## intermetallic Ti2Nb3 (space group R-3m)
TPSS results
density of states within about 0.2 eV of the Fermi level: 1.523 states/eV per atom

## intermetallic Ni2AuCd (space group P4/mmm)
r2SCAN meta-GGA results
density of states within about 0.2 eV of the Fermi level: 0.988 states/eV per atom
mean Fermi velocity: 2.898 10⁵ m/s

## Bi2Te3-type indium(III) telluride, +3% uniaxial strain along [11-20]
HSE06+D3(BJ) results
density of states within about 0.2 eV of the Fermi level: 0.169 states/eV per atom
energy relative to the unstrained cell: 5.381 meV/atom
uniaxial stress, positive in tension: 1.871 GPa

## intermetallic ScPtCoIn (space group F-43m)
rSCAN results
density of states within about 0.2 eV of the Fermi level: 0.314 states/eV per atom
mean Fermi velocity: 6.075 10⁵ m/s
spin polarisation near the Fermi level: 35.68 %
largest spin moment on one atom: 1.497 μB

## intermetallic CaHf2Ir2 (space group I4/mmm)
rSCAN results
density of states within about 0.2 eV of the Fermi level: 0.634 states/eV per atom

## intermetallic Mg3Ca (space group P6_3/mmc), on the lattice of Mg3Y
r2SCAN+SOC results
density of states within about 0.2 eV of the Fermi level: 0.564 states/eV per atom

## ordered ScTe0.5S0.5 (space group P6_3/mmc), -2.4% biaxial strain in the (0001) plane
OFR2 results
density of states within about 0.2 eV of the Fermi level: 0.306 states/eV per atom
energy relative to the unstrained cell: 11.13 meV/atom
mean in-plane stress, positive in tension: -3.626 GPa

## CoPt3 (space group Pm-3m), +3.6% shear strain between [110] and [001]
HSE06 hybrid DFT results
density of states within about 0.2 eV of the Fermi level: 0.505 states/eV per atom
spin polarisation near the Fermi level: -0.77 %
largest spin moment on one atom: 2.488 μB
energy relative to the unstrained cell: 6.798 meV/atom
shear stress: 4.218 GPa
measured: unstrained CoPt3 (Pm-3m): ordered moment 1.64 μB (for Co, polarized neutron diffraction)

## titanium tantalum carbide (TiTa2C2) (space group Immm)
WC results
density of states within about 0.2 eV of the Fermi level: 0.490 states/eV per atom

## intermetallic Ba4MgSn (space group P4/mmm)
DFT (PBEsol) results
density of states within about 0.2 eV of the Fermi level: 0.798 states/eV per atom
shear modulus (Hill average): 7.54 GPa
Young's modulus (Hill average): 19.28 GPa
elastic constant C11: 23.01 GPa
elastic constant C12: 16.79 GPa
elastic constant C13: 11.06 GPa

## intermetallic TaNbPt (space group Fmmm), on the lattice of TaNbCo
HSE12s+SOC results
density of states within about 0.2 eV of the Fermi level: 0.639 states/eV per atom

## C15 HfNi2
HSE06 hybrid DFT results
density of states within about 0.2 eV of the Fermi level: 0.355 states/eV per atom

## intermetallic SrGa2Bi (space group P4/mmm)
vdW-DF3-opt1 results
density of states within about 0.2 eV of the Fermi level: 0.505 states/eV per atom

## intermetallic NbZn2Ga (space group P4/mmm), -2.25% uniaxial strain along [100]
BEEF-vdW results
density of states within about 0.2 eV of the Fermi level: 0.228 states/eV per atom
mean Fermi velocity: 7.005 10⁵ m/s
energy relative to the unstrained cell: 4.631 meV/atom
uniaxial stress, positive in tension: -3.893 GPa

## intermetallic Mo3Au2 (space group I4/mmm)
HSE06 hybrid DFT results
density of states within about 0.2 eV of the Fermi level: 0.479 states/eV per atom

## erbium dialuminide (space group P6/mmm)
PBEsol+SOC results
remark: doubtful
density of states within about 0.2 eV of the Fermi level: 2.625 states/eV per atom